Calculated properties

TiTa2Re (Fm-3m, cubic)
functional: r²SCAN
E_form: -0.26 eV/atom

Tl2Te3 (Cc, monoclinic)
functional: r2SCAN+rVV10
E_form: -0.18 eV/atom
experimental value: Tl2Te3 (C2/c): formation enthalpy -90.2 kJ/mol (at 298 K, by electromotive force measurements)

ThGeSe (I4/mmm, tetragonal)
functional: rev-vdW-DF2
E_form: -1.33 eV/atom

Hg2Pb (P6222)
functional: r²SCAN
E_form: 0.04 eV/atom

CaLa3P2Se2 (R-3m, rhombohedral)
functional: r²SCAN
E_form: -2.10 eV/atom

TiTe (P-6m2)
functional: rev-vdW-DF2
E_form: -0.66 eV/atom

TaNb2InC2 (P63/mmc)
functional: r²SCAN
E_form: -0.61 eV/atom

Nb2CuC (P6_3/mmc, hexagonal)
functional: r²SCAN
E_form: -0.24 eV/atom

EuAl2O(BO3)2 (R32)
functional: r²SCAN
E_form: -3.04 eV/atom

Cs2AgBi (Cmcm)
functional: r2SCAN+rVV10
E_form: -0.43 eV/atom

LaBi2S4Br (C2/m)
functional: r2SCAN+rVV10
E_form: -1.12 eV/atom

LiRh2Al (Fm-3m, cubic)
functional: r²SCAN
E_form: -0.69 eV/atom